PBEsol predicts that CrPt<sub>4</sub>Ni<sub>3</sub> in I4/mmm has a V/N of 13 Å³/atom.
r2SCAN predicts that rock salt yttrium(III) nitride in Fm-3m (under biaxial strain of -0.8% in the (110) plane) has a V/N of 14 Å³/atom. When unstrained YN (Fm-3m) is measured, the volume is 14.65 Å³/atom (diffraction).
MACE-MPA-0 (machine-learned potential) predicts that K<sub>2</sub>Li<sub>4</sub>SbAs in Pmm2 (under biaxial strain of +2.25% in the (001) plane) has a V/N of 26 Å³/atom.
CHGNet 0.3.0 (machine-learned potential) gives Ca<sub>6</sub>TaSO<sub>7</sub> in F-43m a V/N of 17 Å³/atom.